Computed values

LiFePO4 (space group Pnma), -3% biaxial strain in the (001) plane
functional: GGA-PBEsol
remark: not the ground state
maximum site-projected spin moment: 3.570 Bohr magnetons
strain energy Es: 12.91 meV/atom
mean in-plane normal stress in the tension-positive convention: -6.553 GPa
experimental value: unstrained LiFePO4 (olivine, orthorhombic, Pnma): ordered moment = 4.09 μB (for Fe, quoted from earlier work)

NiZrO3 (space group R3c)
functional: r²SCAN
maximum site-projected spin moment: 1.608 Bohr magnetons

tetragonal K2NaNi2F7 (space group I4/mmm)
functional: PBE+U
maximum site-projected spin moment: 1.820 Bohr magnetons

cubic CaCo3Sn4O12 (space group Im-3)
functional: PBE+U
maximum site-projected spin moment: 2.690 Bohr magnetons

PbMn2GeO6 (space group P4mm)
functional: GGA-PBEsol
maximum site-projected spin moment: 2.244 Bohr magnetons

monoclinic sodium ferrite (space group C2/m), +2% [001] uniaxial strain
functional: LDA
maximum site-projected spin moment: 3.880 Bohr magnetons
experimental value: unstrained NaFeO2 (β, Pna21): ordered moment = 4.2 μB (for Fe, 290 K)

orthorhombic LiFeF4 (space group Cmmm)
functional: GGA-PBEsol
remark: not the ground state
maximum site-projected spin moment: 4.046 Bohr magnetons

rhombohedral FeScO3 (space group R32)
functional: AM05
maximum site-projected spin moment: 3.709 Bohr magnetons
experimental value: FeScO3 (R3c): ordered moment = 3.71 μB (for Fe, 5 K, neutron powder diffraction)

LiHgVF6 (space group P-31c)
functional: PBE+U
maximum site-projected spin moment: 1.880 Bohr magnetons

cubic La2MnTiO6 (space group Fm-3m)
functional: GGA-PBEsol
remark: doubtful
maximum site-projected spin moment: 1.161 Bohr magnetons

triclinic Na4CuPdF8 (space group P-1), +1.6% (100) biaxial strain, out-of-plane dimension fixed
functional: GGA-PBEsol
maximum site-projected spin moment: 0.695 Bohr magnetons
strain energy Es: 1.982 meV/atom
mean in-plane normal stress in the tension-positive convention: 1.501 GPa

BaGd2PbO5 (space group P4/mbm)
functional: PBE+U
maximum site-projected spin moment: 6.840 Bohr magnetons

LiNbO3-type manganese(II) titanate, at 8 GPa
functional: r²SCAN
maximum site-projected spin moment: 4.399 Bohr magnetons
experimental value: MnTiO3 (R3c) at ambient pressure: ordered moment = 3.9 μB (for Mn, 2 K, neutron diffraction)

rhombohedral PbMnI4 (space group R-3m), (0001) in-plane biaxial strain of +1%
functional: r2SCAN+rVV10
maximum site-projected spin moment: 4.591 Bohr magnetons

orthorhombic Li2MgMnF7 (space group Ima2)
functional: PBE+U
maximum site-projected spin moment: 3.810 Bohr magnetons

monoclinic YMn2O4 (space group C2/c)
functional: r2SCAN+rVV10
remark: not the ground state
maximum site-projected spin moment: 4.469 Bohr magnetons